DFT results

FeAl (space group R-3m) was studied in PET-OMat-S (machine-learned potential), where its volume per atom equals 11.9 A^3/atom. In the lab, FeAl (Pm-3m) shows a volume of 12.32 Å³/atom (diffraction).
Within r2SCAN, Hf substituting for Ta (site 3 of 3) in Ta3VO10 (space group Amm2) (1 in 9) is found to have a length of lattice vector a of 7.039 Å, a b of 7.100 Å, a unit cell dimension c of 9.310 Å, an average distance from the dopant site to its 5 nearest neighbors of 2.010 Å and a ΔV_atom/V_atom of 2.316 %.
The point defect F_i^0 in cubic diamond (C) (54-atom cell, from the pure elements) was studied in optB88-vdW (remark: doubtful: it includes the strain energy of another functional's geometry), where its energy of formation equals 13.24 eV.
The (100) surface of CoPtGeSi (space group Pmn21) (8.7 Å film) was studied in r2SCAN+rVV10, where its E_vac − EF equals 4.89 eV.